DFT results

r2SCAN+U shifted to the HSE06 gap predicts that Zr3VF15 in R-3c has a refractive index at long wavelengths of 1.59, an electronic permittivity of 2.54, a refractive index at 589 nm of 1.61, a birefringence at long wavelengths of 0.005, a birefringence at 589 nm of 0.004 and a Abbe number of 69. DFT-r2SCAN gives ZrPt2Au in I-4m2 a states at the Fermi level per eV per atom of its element (Zr 4d) of 0.42, a states at the Fermi level per eV per atom of its element (Pt 5d) of 0.12 and a states at the Fermi level per eV per atom of its element (Au 5d) of 0.038. DFT-r2SCAN gives LaPd6Ge4 in No. 187 a nearest neighbours (Pd–Ge) of 2.49 Å and a nearest neighbours (La–Ge) of 3.18 Å. DFT-r2SCAN gives B-type Tb2O3 a bulk modulus of 157 GPa. As measured, it has a bulk modulus of 133 GPa (powder, synchrotron XRD). DFT-r2SCAN predicts that K2CuCl2F2 in No. 64 has a formation energy of -2.12 eV/atom. DFT-r2SCAN gives Y3CBi in No. 221 a mean Bader charge (Y) of 1.51 e, a mean Bader charge (C) of -2.43 e and a mean Bader charge (Bi) of -2.09 e. DFT-r2SCAN predicts that TiPt7 in No. 139 (remark: metallic, and in good metals electrons carry most of the heat) has a bulk over shear modulus of 3.05, a longitudinal sound speed of 4.40 km/s, a transverse sound speed of 2.10 km/s, a mean sound speed of 2.36 km/s, a Debye temperature of 284 K and a minimum lattice thermal conductivity of 0.78 W/(m K). r2SCAN+U predicts that K2MgPu3O12 in P-1 has a formation energy of -2.42 eV/atom. DFT-r2SCAN predicts that Nb2V4Ga3C3 in No. 15 has a states at the Fermi level of 0.55 per eV per atom. r2SCAN+rVV10 gives C8H6Cl2Cu2N4 in No. 14 a quadrupole coupling size (Cl) of 11.8 MHz and a highest NQR line (Cl) of 6.14 MHz. DFT-r2SCAN gives TaNb3Ga2C2 in No. 156 a volume of 14.4 Å³/atom. r2SCAN+U gives Ba2ZnFe2F14 in No. 7 a mean Bader charge (Ba) of 1.78 e, a mean Bader charge (Zn) of 1.57 e, a mean Bader charge (Fe) of 2.17 e and a mean Bader charge (F) of -0.68 e.